Calculations on a cadmium substitutional on gallium (Cd_Ga) in tetragonal Ga2 La1 Pd5 Y1 (P4/mmm) (1/8 substitution) with PBEsol yield a substitution energy E_sub of 1.4 eV.

Calculations on a sheet of monoclinic Mo2 Nb1 Se4 Te2 (Cm) (1L) with vdW-DF (remark: doubtful: it includes the strain energy of another functional's geometry) yield a ΔHf of -0.4 eV/atom.

With HSE06, we obtain for Lu substituting for In in CuInTe2 (I-42d) (1 in 8) (remark: doubtful) a substitution energy E_sub of -1.6 eV.

Calculations on a cubic Co4 In1 S8(001) slab (F-43m) (9.6 Å thick) with PBEsol yield a mean nearest-neighbour (NN) spacing of 2.198 angstrom, a distance between the top and bottom atomic planes of the slab of 7.677 angstrom and a minimum interatomic distance of 2.109 angstrom.

Calculations on a sheet of monoclinic Hf1 S1 Se3 Ti1 (Pm) (2-layer slab) with rVV10 yield an electronic density of states near the Fermi level (within about 0.2 eV) of 0.151 states/eV per atom.

Calculations on an orthorhombic Mg1 N3 Zr2(001) slab (Pnma) (4.8 Å thick) with HSE06 yield an electronic density of states near the Fermi level (within about 0.2 eV) of 0.253 states/eV per atom.

With r2SCAN, we obtain for tetragonal In1 Ta3 (P4/mmm) an electronic density of states near the Fermi level (within about 0.4 eV) of 0.538 states/eV per atom, a VRH shear modulus G of 82.40 GPa, a VRH-averaged elastic modulus E of 212.6 GPa, an elastic modulus C11 of 257.3 GPa, an elastic modulus C12 of 145.2 GPa and an elastic modulus C13 of 122.2 GPa.

With r2SCAN+SOC, we obtain for an orthorhombic As1 Hf1(001) slab (Cmcm) (4.4 Å thick) an ionisation energy of 4.2 eV.

With HSE06, we obtain for a (001) film of Co7 Nb2 (~12 Å thick) (remark: doubtful) a workfunction of 4.6 eV.

With WC, we obtain for a nickel substitutional on zinc (Ni_Zn) in kesterite-type Cu2ZnGeTe4 (1/4 substitution) (remark: doubtful: the moment doesn't fit the electron count, so bands are partly filled on this k-mesh) a net spin magnetisation per cell of 0.578 μ_B and a largest local magnetic moment (spin contribution) of 0.207 μ_B.

With HISS, we obtain for rhombohedral Ga2 Mg1 Te4 (R-3m) a calculated min. direct gap of 1.005 eV and a hole effective mass (harmonic mean over directions) of 0.783 mₑ.

Calculations on the neutral selenium self-interstitial (Se_i) in hexagonal Se4 Ta1 W1 (P-6m2) (24-atom supercell, referenced to the pure elements) with rev-vdW-DF2 (remark: doubtful: the cells may differ in a second way, such as a distortion that only some of them made, so their differences needn't come from the stated change) yield a formation energy of 2.6 eV.

With HSE06, we obtain for MoIr2 (Cmcm) an electronic density of states near the Fermi level (within about 0.2 eV) of 0.514 states/eV per atom.

With HSE12s, we obtain for the (11-20) surface of FrLuSe2 (R-3m) (8.2 Å film) a calculated min. direct gap of 2.721 eV.

Experiment gives In1 Pd2 Tb2 (P4/mbm) an ordered moment of 8.7 μB (for Tb, 1.7 K, neutron powder diffraction). Calculations on tetragonal In1 Pd2 Tb2 (P4/mbm) with WC yield an electronic density of states near the Fermi level (within about 0.2 eV) of 5.605 states/eV per atom, a spin polarisation near the Fermi level of -89.32 % and a largest local magnetic moment (spin contribution) of 5.876 μ_B.

Calculations on Mo6CoRh (Pm-3) with SCAN yield a calculated E_gap of 0.0 eV.

Calculations on PtPdNi2Si2Ge2 (Pm) with r2SCAN yield a density of 9.103 g/cm^3, a mean nearest-neighbour (NN) spacing of 2.356 angstrom, a lattice parameter a of 5.435 angstrom, a b of 3.489 angstrom, a lattice constant c of 5.967 angstrom and a β (conventional cell) of 90.12 deg.

With r2SCAN, we obtain for a rhodium substitutional on tantalum (Rh_Ta) in orthorhombic La1 O4 Ta1 (Cmc21) (1/4 substitution) a net spin magnetisation per cell of 2 μ_B and a largest local magnetic moment (spin contribution) of 1.060 μ_B.

With mBEEF, we obtain for monoclinic Al1 Ga5 In1 Sb7 (Cm) (widely separated impurity pair) (remark: doubtful: it includes the strain energy of another functional's geometry) an E_int of the pair (< 0 for attraction) of -0.024 eV.

Calculations on a hafnium substitutional on strontium (Hf_Sr) in cubic O3 Si1 Sr1 (Pm-3m) (1/8 substitution) with r2SCAN yield an average distance from the dopant site to its 12 nearest neighbors of 2.513 angstrom and a relative change in volume per atom of 14.64 %.

With r2SCAN+D3(BJ), we obtain for monoclinic As1 Pd2 Te1 (P21/c) a V/N of 19 Å3/atom.

Calculations on tetragonal Mg1 Se5 Zn4 (I-4) with HSEsol yield a calculated min. direct gap of 2.443 eV.

With PBEsol, we obtain for a monoclinic Ag1 Cd2 Ga1 Se4(010) slab (Cm) (10.4 Å thick) an E_vac − E_CBM of 4.4 eV.

With PET-OMAD-S (machine-learned potential), we obtain for monoclinic Ru2 V5 (C2/m) a V/N of 13 Å3/atom.